cubic Cs2NpBr6 (space group Fm-3m, No. 225); DFT-PBEsol; volume 36.6 Å³ per atom
monoclinic C12H9NOS2 (space group P2_1/c, No. 14), at 1 GPa; r2SCAN+D3(BJ); volume 10.0 Å³ per atom [lab value: C12H9NOS2 (P21/c) at ambient pressure: volume 11.04 Å³/atom (100 K, diffraction)]
trigonal Na2LiMnH6 (space group P-3m1, No. 164); r2SCAN+rVV10; net moment 0.20 μB per atom
trigonal BaPb2Te3 (space group P-3m1, No. 164), +0.5% biaxial strain in the (0001) plane; DFT-PBEsol; mean electron mass 0.17 electron masses
trigonal ordered GaP0.5As0.5 (space group P-3m1, No. 164); DFT-r2SCAN; density 5.643 g/cm³; mean distance to the nearest neighbour 2.561 Å; lattice constant a 3.663 Å; lattice constant c 24.86 Å; mean distance from the Ga site to its first shell of neighbours 2.692 Å
PtS2 (space group P21/c); optB88-vdW; volume 19.6 Å³ per atom [lab value: PtS2 (P-3m1): volume 18.26 Å³/atom (diffraction)]
trigonal Li3LaSb2 (space group P-3m1, No. 164); revM06; theoretical band gap 1.50 eV
Hg3Be2Se4Te (space group Imm2); PET-OMAD-S (machine-learned potential) (remark: without LO-TO splitting); top optical phonon 486 cm⁻¹
orthorhombic CuHg2InS4 (space group Pmn2_1, No. 31); DFT-PBEsol; lowest optical phonon at the zone centre (negative if imaginary) 26.13 cm⁻¹
rhombohedral lead(II) zirconate (space group R-3c, No. 167), +4.5% shear strain between [1-100] and [0001]; revTPSS; mean electron mass 0.33 electron masses
Sc4CSeS2 (space group Fmmm); DFT-HSE06; theoretical band gap 0.00 eV
orthorhombic BeCd3SeTe3 (space group Amm2, No. 38); LAK (remark: doubtful: it includes the strain energy of another functional's geometry); energy of formation -0.56 eV per atom
rhombohedral ordered Mg0.25Hg0.75S (space group R3m, No. 160); r2SCAN+D4 (remark: doubtful: it includes the strain energy of another functional's geometry); energy of formation -0.59 eV per atom
triclinic Ba4Cu2Au (space group P1, No. 1), P1 order; DFT-HSE06 (remark: doubtful: it includes the strain energy of another functional's geometry); energy relative to the C2/m order -0.402 meV/atom
carbon dioxide-I, at 2 GPa; r2SCAN+D4; volume 12.1 Å³ per atom [lab value: CO2 (Pa-3) at ambient pressure: volume 14.82 Å³/atom (150 K, diffraction)]
monoclinic yttrium dicarbide (space group C2/m, No. 12); DFT-HSE06; energy of formation -0.35 eV per atom [lab value: YC2 (I4/mmm): formation enthalpy -26 kcal/mol (298.15 K)]